Simulation summary

EAM (force field) gives Pt3Ag (space group Pm-3m, #221) (same cell size and shape as CuPt3) a K0 of 352 GPa.
DFT-PBE gives orthorhombic ZnGeN2 ((010) in-plane biaxial strain of -1.2%) an average volume per atom of 11.6 Å^3/atom. As measured, unstrained ZnGeN2 (Pna21) has a volume of 11.40 Å³/atom (diffraction).
DFT-PBEsol predicts that NiAu2Fe (space group P4/mmm, #123) (remark: not the ground state; doubtful: it includes the strain energy of another functional's geometry) has a formation energy of 0.18 eV atom⁻¹.
DFT-PBEsol gives YNaF4 (space group R-3m, #166) (uniaxial strain ∥ [0001]: +0.5%) a calculated minimum direct band gap of 6.665 eV.
DFT (LDA) gives Tl3AsS3 (space group R3m, #160) ((11-20) in-plane biaxial strain of +2%) a harmonic mean of the directional hole effective masses of 0.468 m_e.
DFT-PBE predicts that Ru3Ag (space group Cmmm) has a density of states within about 0.2 eV of the Fermi energy of 1.353 states/eV per atom and a ⟨vF⟩ of 3.516 10⁵ m/s.
PET-OMat-S (machine-learned potential) predicts that ordered Zr0.5Ti0.5N (space group R-3m, #166) ((0001) in-plane biaxial strain of +1%) has an average volume per atom of 11.0 Å^3/atom.
DFT-PBE gives ordered Mg0.5Zn0.5Se (space group R-3m, #166) (remark: doubtful) a low-frequency dielectric constant of 49.4.